MgSnSe₂ (#164) by N12-SX → computed band gap 0.7 eV
RuNO₂F₆ (#65), external pressure of 1.5 GPa by r²SCAN+rVV10 → computed band gap 1.9 eV
1T-HfSe2 (P-3m1), +5.4% shear strain between [1-100] and [11-20] by r²SCAN+rVV10 (remark: doubtful: two programs disagree under rev-vdW-DF2) → computed band gap 0.5 eV [experiment: unstrained HfSe2 (P-3m1): band gap = 1.31 eV (20 K, transmittance and thermoreflectance)]
AlB₂PAs₂ (#44), ε = +2% along [010], all other strain components zero by WC → computed band gap 0.6 eV
InGaAlP₃ (#156), +0.5% (0001) biaxial strain by HSE → computed band gap 1.9 eV
BaAg₂ (#191) by r²SCAN → computed band gap 0.0 eV
Rh₂ZnIn (#123), -2% (110) biaxial strain by mBEEF → computed band gap 0.0 eV
GaAlS₃ (#9), uniaxial strain ∥ [001]: +1% by LDA+SOC → computed band gap 2.0 eV
HfFe₅ (#216), external pressure of 2.5 GPa by optPBE-vdW → computed band gap 0.0 eV
NaSr₂LaSe₄ (#10) by HISS → computed band gap 2.6 eV
Sr₂Y₃ScO₈ (#31) by GGA-PBEsol → computed band gap 3.6 eV
NaCaLaBr₆ (#143) by DD-RSH-CAM → computed band gap 6.2 eV
Ca₂CdZnSe₄ (#160) by DD-r²SCANH → computed band gap 2.8 eV
MnCoS₂ (#115) by r²SCAN+rVV10 → computed band gap 0.0 eV
NaYSSe (R3m) by TASK → computed band gap 3.2 eV
BaPt₂Zn₂ (#139), +3.38% shear deformation between [100] and [001] by HISS → computed band gap 0.0 eV
Hf5Pd3 (P4/mmm), on the lattice of Hf5Ni3 by r²SCAN-L → computed band gap 0.0 eV
InGa2P2As (I-4m2), at 2 GPa by HSE → computed band gap 1.8 eV
lithium gallium telluride (#166) by GGA-PBEsol → computed band gap 0.0 eV [experiment: LiGaTe2 (chalcopyrite, I-42d): band gap = 2.41 eV (single crystal, 298 K)]
HgCdTe₂ (#26) by HSE → computed band gap 0.7 eV
Mg₂ZnCdPt₂O₈ (#44), ε = +1% along [010], all other strain components zero by HSE → computed band gap 2.7 eV
Zn2CdSe2Te (Cmc21) by HSE → computed band gap 1.9 eV
NiSn (P63/mmc), +1.5% uniaxial strain along [0001], other dimensions held by HSE → computed band gap 0.0 eV
TaN₂F₄ (#2), uniaxial strain ∥ [001]: -1.5% by LDA → computed band gap 0.0 eV
Pb₅ZnS₃Se₃ (#146) by HSE → computed band gap 1.3 eV
H₂CdO₂ (#8), +1% (001) biaxial strain by revPBE0 → computed band gap 4.3 eV [experiment: H2CdO2 (P-3m1): band gap = 4.45 eV (nanostructure, 40 nm, optical absorption)]
Rb₂Sb₂STeSe₂ (#1) by GGA-PBEsol → computed band gap 1.2 eV
RbTaOI₂Br₂ (#5) by DD-RSH-CAM → computed band gap 2.6 eV
Ga₄PN₃ (#186) by HSE → computed band gap 1.9 eV
MgZn₂Se₃ (#31), constrained to the MgZn₂S₃ lattice by r²SCAN+D4 → computed band gap 2.9 eV
Ag₂HgGeSe₄ (#121) by AM05 → computed band gap 0.0 eV
β-beryllium oxide, (110) biaxial strain, ε∥ = +2%, ε⊥ = 0 by LDA → computed band gap 6.7 eV [experiment: unstrained BeO (P63mc): band gap = 10.6 eV]